Simulation summary

Ni3InGa2 [#191] by DFT-r2SCAN -> intrinsic (phonon-limited) resistivity along the easy transport direction at 300 K 4.06 μΩ cm
Mg2HfIr2Au [P4/mmm] by DFT-PBEsol -> ρ 13.66 g cm⁻³, E_hull (compound itself excluded from the hull) 47 meV atom⁻¹, DOS at the Fermi level 0.27 per eV per atom
vanadium monosulfide [#63] by r²SCAN+rVV10 -> max. atomic moment 2.27 μB, volume magnetization μ0M 0.00 T, energetic preference for ferromagnetism over the lowest-lying alternative ordering -308 meV per magnetic atom
C40 tantalum disilicide, (20-21)-oriented surface by r²SCAN+rVV10 -> E_surf 2.60 J/m²
SrGd3Ti4O12 [Pm], double counting: following, bands: r2scan, kelvin: 600, wavelength: 5000 by r²SCAN+DMFT at 600 K with no U on the anions, paramagnetic -> lowest DMFT plasmon energy Ep (most conductive polarization or polarization average) 1.18 eV
WZ indium arsenide by Boltzmann equation in r²SCAN+rVV10 -> wave-like tunneling fraction of the lattice thermal conductivity at 300 K from the Boltzmann transport equation with r2SCAN 0.21 %, lattice thermal conductivity anisotropy ratio κ_max/κ_min at 300 K (BTE, r2SCAN) 1.04, r2SCAN BTE phonon thermal conductivity κph in the direction of poorest heat conduction at 300 K 24.11 W/m·K, average phonon linewidth-to-frequency ratio at 300 K from the Boltzmann transport equation with r2SCAN 1.04 %, average lattice thermal conductivity at 300 K (r2SCAN+rVV10) 24.4 W/m·K; vs measured: InAs (P63mc): thermal conductivity = 14 W/(m K) (nanostructure, 70 nm, along c, 295 K, 3-omega on suspended single nanowires)
BeSiP2 [#29] by DFT-r2SCAN -> calculated smallest valence-to-conduction band separation at the same k-point 1.68 eV
LiYGe2Se4 [#8] by DFT-r2SCAN -> K0 42 GPa